DFT results

Compound & Space group & System & Functional & Remark & Result & experimental value \\
\hline
N2S3O2 & C2/c, No. 15 & pressure: 4 GPa & r2SCAN+D3(BJ) & without LO-TO splitting & highest optical phonon frequency at Γ 1206 cm⁻¹ & - \\
BaAgAl2 & R-3m, No. 166 & - & HSE06 hybrid DFT & - & calculated electronic band gap 0.00 eV & - \\
Zr4CN & Cmmm, No. 65 & (010) in-plane biaxial strain of -1% & r2SCAN meta-GGA & without LO-TO splitting & highest optical phonon frequency at Γ 595 cm⁻¹ & - \\
MgBeGe2As2P2 & C2, No. 5 & - & DFT (PBEsol) & - & mean atomic volume 20.7 Å³/atom & - \\
Nb & Fddd, No. 70 & (010) in-plane biaxial strain of +0.75% & PET-OMAD-S (machine-learned potential) & - & mean atomic volume 17.9 Å³/atom & unstrained Nb (Im-3m): volume 17.98 Å³/atom (diffraction) \\
Li2SnO3 & C2/c, No. 15 & - & DFT (PBEsol) & - & ε(0) 7.6 & - \\
FeSi-type RuSi & P213 & +1% uniaxial strain along [110], other dimensions held & SOGGA11 & without LO-TO splitting & highest optical phonon frequency at Γ 435 cm⁻¹ & - \\
Ta2NbSi6 & C222, No. 21 & - & PET-OMat-S (machine-learned potential) & - & bulk modulus K 178 GPa & - \\
Zr3NbN4 & Pm-3m & - & r2SCAN meta-GGA & - & Poisson's ratio (Hill) 0.265; longitudinal sound speed in the polycrystalline material 8.027 km/s; speed of sound (shear waves, polycrystal) 4.541 km/s; Debye temperature derived from elastic moduli 661.8 K & - \\
HfNbCN & P4/mmm, No. 123 & - & r2SCAN meta-GGA & - & mass per unit volume 10.81 g cm⁻³; ⟨d_NN⟩ 2.240 angstrom; lattice parameter a 3.168 angstrom; c 4.551 angstrom; average distance from the Hf site to its 6 nearest neighbors 2.252 angstrom & - \\
Ga3AlN2Sb2 & R3m, No. 160 & - & DFT (PBEsol) & - & E_form 0.11 eV per atom & - \\
MoGe & P4/nmm, No. 129 & - & DFT (PBEsol) & doubtful & ħω_p,c 3.134 eV & - \\